When BP (zinc blende, F-43m) is measured, the highest zone-centre phonon is 794 cm⁻¹ (300 K, Raman scattering). Calculations on wurtzite boron phosphide with LDA (remark: without LO-TO splitting) yield a highest zone-center phonon of 814 cm-1.
With AM05, we obtain for monoclinic BiInO$_{4}$ [C2/c, monoclinic] a density of states within about 0.4 eV of the Fermi level of 0.421 states/eV per atom.
With GGA-PBEsol, we obtain for monoclinic Ti$_{2}$HfN$_{2}$ [C2/m, monoclinic] a volume of 12.1 Å³/atom.
With r²SCAN, we obtain for triclinic ZnBeGe$_{2}$Sb$_{3}$P [P1, triclinic] a volume of 24.6 Å³/atom.
With r²SCAN, we obtain for hexagonal VTiTaN$_{3}$ [P$\bar{6}$, hexagonal] a resistivity times mean free path, ρλ (along c) of 14.50 10⁻¹⁶ Ω m².
Calculations on orthorhombic InAl$_{2}$Co$_{6}$Zr$_{3}$ [Immm, orthorhombic] with PET-OMat-S (machine-learned potential) yield a bulk modulus of 149 GPa.
With DD-r2SCANH, we obtain for KAgZnSeS [P-1] (on the lattice of KAgCdSeS) a computed smallest direct gap of 3.993 eV.
Calculations on Cd3ZnTe3S [Pmm2] (-2% uniaxial strain along [001]) with Stillinger-Weber (force field) yield an energy relative to the unstrained cell of 1.735 meV/atom and a uniaxial stress, positive in tension of -0.925 GPa.
With CAM-B3LYP, we obtain for triclinic GaSnCsF$_{6}$ [P1, triclinic] a bulk modulus of 18 GPa.
With r²SCAN, we obtain for NaAuICl [R3m] a lowest optical phonon at the zone centre (negative if imaginary) of 49.24 cm⁻¹, a mean electronic relative permittivity of 3.108, a long-wavelength refractive index (mean over directions) of 1.763 and a birefringence (extraordinary less ordinary index) of 0.333.
With optB86b-vdW, we obtain for tetragonal In$_{3}$LiAs$_{2}$Te$_{2}$ [P$\bar{4}$m2, tetragonal] an electron effective mass of 0.04 m_e.
Calculations on tetragonal NiCo$_{2}$RuSi$_{8}$ [P4/mmm, tetragonal] with rSCAN (remark: doubtful) yield a density of states within about 0.4 eV of the Fermi level of 0.318 states/eV per atom.
Calculations on beta-aluminum titanate with r2SCAN+D3(BJ) yield a volume of 10.1 Å³/atom.
Calculations on rhombohedral ordered K$_{0.5}$Na$_{0.5}$Se$_{3}$At [R3, rhombohedral] with RS-DDH yield a computed band gap of 2.07 eV.
Calculations on hexagonal CdSnSe$_{2}$ [P6$_{3}$mc, hexagonal] (constrained to the SnZnSe$_{2}$ lattice) with r2SCAN+rVV10 yield a mean distance to the nearest neighbour of 2.632 Å and a mean distance from the Cd site to its 4 nearest neighbours of 2.595 Å.
With HSE06, we obtain for monoclinic LuAP [P2$_{1}$/m, monoclinic] (remark: without LO-TO splitting) a highest zone-center phonon of 798 cm-1.